{"formula": "BrCo2Na5S4", "sg": "I4mm", "xc": "DFT (r2SCAN)", "maximum site-projected spin moment [μB]": 2.207}
{"formula": "C12H10CuN12", "sg": "P-1", "case": "+0.75% biaxial strain in the (001) plane", "xc": "HSE06+D3(BJ)", "maximum site-projected spin moment [μB]": 0.749}
{"formula": "NiO", "sg": "Fm-3m", "xc": "hybrid DFT (HSE06)", "remark": "doubtful", "maximum site-projected spin moment [μB]": 1.739, "expt.": "ordered moment 1.81 μB (single crystal, for Ni, form factor extrapolated to Q = 0, neutron diffraction)"}
{"formula": "nickel selenite", "sg": "Pnma", "case": "-4.5% biaxial strain in the (001) plane", "xc": "PBEsol+U", "remark": "not the ground state", "maximum site-projected spin moment [μB]": 1.747, "expt.": "unstrained NiSeO3 (Pnma): ordered moment 2.11 μB (for Ni, 2.3 K, neutron powder diffraction)"}
{"formula": "Fe2O3Pr2Se2", "sg": "I4/mmm", "case": "-3% biaxial strain in the (001) plane", "xc": "hybrid DFT (HSE06)", "maximum site-projected spin moment [μB]": 3.221}
{"formula": "Ta2VO6", "sg": "P42/mnm", "xc": "r2SCANh", "remark": "not the ground state", "maximum site-projected spin moment [μB]": 2.508, "median optical transition energy [eV]": 6.172}
{"formula": "C8H28F6N2O4V2", "sg": "P-1", "xc": "HSE06+D3(BJ)", "maximum site-projected spin moment [μB]": 1.049}
{"formula": "F6InRu", "sg": "R-3m", "xc": "HISS", "remark": "not the ground state", "maximum site-projected spin moment [μB]": 1.964}